Computed values

| Formula | Symmetry | System | Method | Remark | Result | measured |
|---|---|---|---|---|---|---|
| C2 N3 V5 | R-3m | under 8 GPa | LAK | - | density of states N(E) averaged over approximately EF ± 0.2 eV 0.581 states/eV per atom | - |
| ZnSiO3 | R32 | - | MACE-MPA-0 (machine-learned potential) | - | minimum optical phonon frequency ω_min at the Γ point (imaginary modes negative) 72.61 cm⁻¹ | - |
| Ag1 F12 Li1 Sb2 | R-3m | under 5 GPa | DFT (PBE) | - | average volume per atom 16.1 Å3/atom | - |
| N6 Nb1 Ta3 Zr2 | P-6m2 | - | SevenNet-l3i5 (machine-learned potential) | - | G_Hill 146.1 GPa; Young's modulus (Voigt–Reuss–Hill average) 375.7 GPa; elastic stiffness coefficient c11 478.7 GPa; elastic stiffness coefficient c12 192.2 GPa; elastic stiffness coefficient c13 195.2 GPa; elastic stiffness coefficient c33 506.6 GPa | - |
| tetragonal LaOCl | P4/nmm | ε_biax = +3% in the (001) plane, all other strains zero | DFT (PBE) | - | minimum optical phonon frequency ω_min at the Γ point (imaginary modes negative) 70.92 cm⁻¹; orientationally averaged electronic relative permittivity εr,∞ 4.199; n∞ (orientational average) 2.049; ne − no -0.075 | - |
| As2 In3 P1 | Imm2 | - | PBEsol+D3(BJ) | doubtful: the gap is so narrow that the bands may be crossed or inverted | calculated min. direct gap 0.095 eV | As2 In3 P1 (alloy, F-43m): band gap 0.7 eV (0 K, transmission edge and photoluminescence) |
| Ag1 Mo1 | R-3m | - | DFT (PBEsol) | - | K0 195 GPa | - |
| ordered Si0.5Ge0.5 | Pm | - | Tersoff (force field) | - | average volume per atom 21.3 Å3/atom | - |
| Al3 Ga2 In1 Sb6 | Cm | - | B3LYP | - | calculated band-gap energy 1.40 eV | - |
| Br1 Cl2 Tl3 | P-6m2 | - | DFT (PBE) | - | lattice constant a 4.521 angstrom; c 12.15 angstrom; density ρ 5.899 g/cm^3; ⟨dNN⟩ 3.285 angstrom | - |
| open-framework Si (Si24) | Cmcm | -1.5% biaxial strain in the (100) plane | DFT (PBEsol) | - | hole effective mass (harmonic mean over directions) 0.295 m0; strain energy 5.972 meV per atom; avg. in-plane stress (+ = tension) -2.982 GPa | unstrained Si (phase not stated): hole mass 0.16 m_e (smallest effective mass) |
| Ga4 Hf1 | Im-3m | - | DFT-LDA | - | density of states N(E) averaged over approximately EF ± 0.4 eV 0.997 states/eV per atom | - |